DFT results

compound  symmetry  case  method  remark  result  experimental value
Ni2CdO4  I4_1/amd  -  PBE+U  -  lattice constant a 5.847 Å; lattice constant c 9.397 Å  -
Sc2Zn3Sb4  P-43m  at 1 GPa  PBEsol  -  lattice constant a 6.287 Å; density 5.166 g/cm³; mean distance to the nearest neighbour 2.714 Å  -
PtNiSi2  Pmn21  +1.6% biaxial strain in the (100) plane  PBE  -  lattice constant a 3.451 Å; lattice constant b 5.489 Å; lattice constant c 5.929 Å; density 9.165 g/cm³; mean distance to the nearest neighbour 2.373 Å; shortest distance from Ni to its first shell of neighbours 2.373 Å  -
B1 lanthanum mononitride  -  -  PBEsol  -  lattice constant a 5.248 Å; density 7.027 g/cm³; mean distance to the nearest neighbour 2.624 Å; shortest distance from N to its first shell of neighbours 2.624 Å; longest distance from N to its first shell of neighbours 2.624 Å  a = 5.3 Å (NaCl type), density = 6.73 g/cm³
HfSnO4  P-42_1m  uniaxial [110] strain of -3%  r2SCAN  -  lattice constant a 4.714 Å; lattice constant c 6.512 Å; density 8.294 g/cm³; mean distance to the nearest neighbour 2.038 Å; shortest distance from O to its first shell of neighbours 2.007 Å; longest distance from O to its first shell of neighbours 2.097 Å  -
PtHfSi  Pnma  -  PBE  -  lattice constant a 6.589 Å; lattice constant b 3.905 Å; lattice constant c 7.569 Å; density 13.70 g/cm³; mean distance to the nearest neighbour 2.569 Å  a = 6.549, b = 3.883, c = 7.506 Å (powder XRD, on the paper's own axes)
HfSnS4  Imma  -2.25% biaxial strain in the (010) plane  PBE  -  lattice constant a 7.170 Å; lattice constant b 7.536 Å; lattice constant c 10.39 Å; density 5.034 g/cm³; mean distance to the nearest neighbour 2.564 Å; shortest distance from Sn to its first shell of neighbours 2.590 Å  -
ordered Hf0.5Zr0.5S1.5Se0.5  P3m1  uniaxial [0001] strain of +2%  PBE+D3(BJ)  -  lattice constant a 3.638 Å; lattice constant c 11.88 Å; density 5.422 g/cm³; mean distance to the nearest neighbour 2.568 Å; shortest distance from S to its first shell of neighbours 2.543 Å; longest distance from S to its first shell of neighbours 2.547 Å  -
PtWP2F2  P3m1  at p = 1.5 GPa  rev-vdW-DF2  -  lattice constant a 3.204 Å; lattice constant c 10.73 Å; density 8.329 g/cm³; mean distance to the nearest neighbour 2.327 Å; mean distance from the W site to its 6 nearest neighbours 2.355 Å  -
ordered SnS1.5Se0.5  P3m1  biaxial ε_∥ = -1%, (0001) plane  PBE+D3(BJ)  -  lattice constant a 3.669 Å; lattice constant c 11.78 Å; density 4.986 g/cm³; mean distance to the nearest neighbour 2.599 Å; shortest distance from S to its first shell of neighbours 2.580 Å; longest distance from S to its first shell of neighbours 2.586 Å  -
In5Sc3N8  Cmm2  -  PBEsol  -  lattice constant a 6.996 Å; lattice constant b 7.000 Å; lattice constant c 9.803 Å; density 5.680 g/cm³; mean distance to the nearest neighbour 2.121 Å  -
RuV4Tm9  P6_3/mmc  -  PBE  -  lattice constant a 8.994 Å; lattice constant c 9.584 Å  -
ZrTiVN3  P3m1  -  PBEsol  -  lattice constant a 3.037 Å; lattice constant c 7.377 Å; density 6.538 g/cm³; mean distance to the nearest neighbour 2.117 Å; shortest distance from Ti to its first shell of neighbours 2.100 Å; longest distance from Ti to its first shell of neighbours 2.129 Å  -
MoCrN2  P-3m1  -  PBE  doubtful  lattice constant a 2.797 Å; lattice constant c 5.399 Å; density 7.989 g/cm³; mean distance to the nearest neighbour 2.075 Å; shortest distance from N to its first shell of neighbours 2.043 Å; longest distance from N to its first shell of neighbours 2.168 Å  -
GeBi2I2  R-3m  biaxial ε_∥ = +2.4%, (0001) plane  PBE+D3(BJ)  -  lattice constant a 4.405 Å; lattice constant c 30.77 Å; density 7.171 g/cm³; mean distance to the nearest neighbour 3.083 Å; shortest distance from I to its first shell of neighbours 3.276 Å; longest distance from I to its first shell of neighbours 3.276 Å  -
Fe2Co3Ni  Cm  +1.5% biaxial strain in the (100) plane  PBE  -  lattice constant a 8.310 Å; lattice constant b 4.066 Å; lattice constant c 4.989 Å; density 8.379 g/cm³; mean distance to the nearest neighbour 2.406 Å; shortest distance from Ni to its first shell of neighbours 2.458 Å  -